Simulation summary

Compound	Symmetry	Case	experimental value	Method	Result
Rb2S3	Cmc21	(100) surface, 7.6 Å film	-	HSE06@PBE	calculated E$_g$ (direct) 2.686 eV
O$_2$Ti	P4$_2$/nmc	-	O2Ti (P42/mnm): volume 10.40 Å³/atom (diffraction)	r²SCAN	atomic volume 9.8 A^3/atom